DFT results

According to MACE-MPA-0 (machine-learned potential), rhombohedral Mg2SnGeO6 in R3 has a C44 of 69.01 GPa, a Hill-averaged Poisson ratio of 0.272, a longitudinal acoustic velocity (polycrystalline average) of 7.093 km s⁻¹, an aggregate shear-wave velocity VS of 3.968 km s⁻¹ and a Debye temperature derived from elastic moduli of 593.0 K.

At the PET-MAD-S 1.6+D3(BJ) (machine-learned potential) level, trigonal Ga4TeSe2S in P3m1 shows a C44 of 8.86 GPa.

At the PET-MAD-S 1.6+D3(BJ) (machine-learned potential) level, hexagonal LaTeCl in P63mc shows a C44 of 19.86 GPa and a Hill-averaged Poisson ratio of 0.323.

According to PBE, CsCl-type CoAl has a C44 of 141.0 GPa, a Hill-averaged Poisson ratio of 0.246, a longitudinal acoustic velocity (polycrystalline average) of 7.279 km s⁻¹, an aggregate shear-wave velocity VS of 4.221 km s⁻¹ and a Debye temperature derived from elastic moduli of 616.4 K. In the lab, it shows a Debye temperature of 630 K (calorimetric, adiabatic low-temperature calorimetry).

At the PBEsol level, Al2Ru in Fm-3m shows a C44 of 42.66 GPa, a Hill-averaged Poisson ratio of 0.356, a longitudinal acoustic velocity (polycrystalline average) of 6.061 km s⁻¹, an aggregate shear-wave velocity VS of 2.869 km s⁻¹ and a Debye temperature derived from elastic moduli of 378.6 K. As measured, Al2Ru (orthorhombic TiSi2 type, Fddd) has a Debye temperature of 520 K (ceramic, from elastic constants, ultrasonic pulse echo).

According to SevenNet-l3i5 (machine-learned potential), tetragonal Ce3ZrO8 in P4/mmm has a C44 of 50.91 GPa, a Hill-averaged Poisson ratio of 0.323, a longitudinal acoustic velocity (polycrystalline average) of 6.534 km s⁻¹, an aggregate shear-wave velocity VS of 3.339 km s⁻¹ and a Debye temperature derived from elastic moduli of 473.6 K.

At the SevenNet-0 (machine-learned potential) level, NiRhAl2 in P4/mmm shows a C44 of 54.31 GPa, a Hill-averaged Poisson ratio of 0.409, a longitudinal acoustic velocity (polycrystalline average) of 5.690 km s⁻¹, an aggregate shear-wave velocity VS of 2.233 km s⁻¹ and a Debye temperature derived from elastic moduli of 320.9 K.

According to PBEsol, wurtzite GaSb (remark: doubtful) has a C44 of 23.33 GPa, a Hill-averaged Poisson ratio of 0.253, a hardness (Vickers, empirical estimate) of 4.383 GPa, a longitudinal acoustic velocity (polycrystalline average) of 3.971 km s⁻¹, an aggregate shear-wave velocity VS of 2.282 km s⁻¹ and a Debye temperature derived from elastic moduli of 247.0 K. Experimentally, GaSb (F-43m) has a microindentation hardness of 4.48 GPa, a longitudinal speed of sound of 4.26 km/s (298 K), a transverse speed of sound of 2.52 km/s and a Debye temperature of 265 K (bulk value). Experimentally, GaSb (sphalerite, F-43m) has a Poisson's ratio of 0.3.

According to MACE-MPA-0 (machine-learned potential), tetragonal NaC in I41/acd has a C44 of 9.94 GPa, a Hill-averaged Poisson ratio of 0.372, a longitudinal acoustic velocity (polycrystalline average) of 6.564 km s⁻¹, an aggregate shear-wave velocity VS of 2.962 km s⁻¹ and a Debye temperature derived from elastic moduli of 379.5 K.

According to PET-OMat-S (machine-learned potential), tetragonal Fe6MnPt in P4/mmm has a C44 of 105.1 GPa.

According to PBE, B2 TiCo in Pm-3m has a C44 of 66.94 GPa and a largest local spin magnetic moment μ_spin of 0.912 μ_B. Experiment gives it a C44 of 68 GPa (rectangular parallelepiped resonance).

According to PET-OMat-S (machine-learned potential), tetragonal Ca2Fe2OS2F2 in I4/mmm has a C44 of 26.48 GPa.

At the rigid-ion Morse (force field) level, rhombohedral MgZn5O6 in R3 shows a C44 of 42.46 GPa, a Hill-averaged Poisson ratio of 0.381, a longitudinal acoustic velocity (polycrystalline average) of 6.068 km s⁻¹, an aggregate shear-wave velocity VS of 2.661 km s⁻¹ and a Debye temperature derived from elastic moduli of 393.9 K.

At the PBEsol level, cubic Mg3Al in Pm-3m shows a C44 of 28.47 GPa, a Hill-averaged Poisson ratio of 0.271, a longitudinal acoustic velocity (polycrystalline average) of 6.307 km s⁻¹, an aggregate shear-wave velocity VS of 3.535 km s⁻¹ and a Debye temperature derived from elastic moduli of 426.9 K.

According to PET-OMAD-S (machine-learned potential), tetragonal HfTiCN in P4/mmm has a C44 of 141.9 GPa, a Hill-averaged Poisson ratio of 0.218, a longitudinal acoustic velocity (polycrystalline average) of 7.076 km s⁻¹, an aggregate shear-wave velocity VS of 4.250 km s⁻¹ and a Debye temperature derived from elastic moduli of 634.4 K. In the lab, HfTiCN (alloy, Fm-3m) shows a Poisson's ratio of 0.21 (sound velocity).

According to LAK, tetragonal NbP in I41md has a C44 of 88.79 GPa, a Hill-averaged Poisson ratio of 0.260, a longitudinal acoustic velocity (polycrystalline average) of 7.160 km s⁻¹, an aggregate shear-wave velocity VS of 4.078 km s⁻¹ and a Debye temperature derived from elastic moduli of 529.5 K. Experimentally, NbP (I41md) has a C44 of 109 GPa (tetragonal non-centrosymmetric, single crystal, 77 K, ultrasound pulse-echo).